Calculated properties

crystal & symmetry & system & functional & result & experiment \\
\hline
MgMnGe & P4/nmm & (001) surface & r2SCAN & surface formation energy 0.8 J m⁻² & - \\
triclinic Na-Sr-Au compound NaSr2Au4 & P-1, triclinic & - & r2SCAN & B_0 43 GPa & - \\
Sc3RuSi3 & Pnma & (102) surface & r2SCAN & surface formation energy 1.7 J m⁻² & - \\
(011)-oriented monoclinic ordered SiTe0.5Se0.5 surface & Pm, monoclinic & - & r2SCAN+rVV10 & surface formation energy 0.3 J m⁻² & - \\
CaGeN2 & I-42d & - & r2SCAN with the gap of HSE06, with independent particles & maximum principal long-wavelength index of refraction 2.24; WDD single-effective-oscillator energy E_o 8.2 eV & - \\
CrPd4 & I4/m & - & r2SCAN & volume 15 Å³ per atom & - \\
tetragonal scandium silver silicide (Sc2AgSi2) & P4/mbm, tetragonal & (211) face & r2SCAN+rVV10 & work function Φ 4.0 eV & - \\
tetragonal lithium scandium oxide (LiSc3O4) & I4/mmm, tetragonal & - & r2SCAN & magnetic moment per atom 0.0 μB per atom & - \\
tetragonal TiCrSbO6 & P42nm, tetragonal & - & r2SCAN+DMFT at 600 K with no U on the anions, paramagnetic, at long wavelengths & DMFT refractive index n in the long-wavelength limit 2.357 & - \\
tetragonal ordered Cd0.5Zn0.5Se & P-4m2, tetragonal & - & a model fitted to full electron-phonon transport (PBEsol, on bands fitted to HSE06's, with spin-orbit coupling) & highest direction-averaged hole power factor (PF), modeled by a fit to full matrix elements 7.0 μW/(cm K²) & - \\
monoclinic Sc-Zn compound Sc4Zn & C2/m, monoclinic & wavelength: 633, thickness: 10 & PBEsol & average C_abs/V of a small sphere in water (λ = 400–700 nm) 19.8 μm² per μm³; average C_abs/V of a small sphere in water (λ = 700–1350 nm) 5.8 μm² per μm³; imaginary part of the interband dielectric function averaged over 800–2500 nm 36.5 & - \\
tetragonal Fe4MnSiB2 & I4/mcm, tetragonal & - & r2SCAN & magnetic moment per atom 1.4 μB per atom & Fe4MnSiB2 (alloy, tetragonal Cr5B3 type, I4/mcm): saturation moment per atom 1.065 μB (5 K, SQUID magnetometry) \\
Sc5O & C2/c & - & r2SCAN, from the optical spectrum & Drude plasma frequency 1.40 eV & - \\
orthorhombic potassium sodium indium antimonide (K2NaInSb2) & Cmce, orthorhombic & - & HSE06 & calculated minimum direct energy gap 1.27 eV & - \\
orthorhombic zinc zirconium nitride (ZnZrN2) & Pna21, orthorhombic & (110) face & r2SCAN & surface formation energy 1.5 J m⁻² & - \\
ZnSiAsP & I212121 & - & a fit to the RPA's screening (on r2SCAN's bands) & inverse screening length 1.24 Å⁻¹ & - \\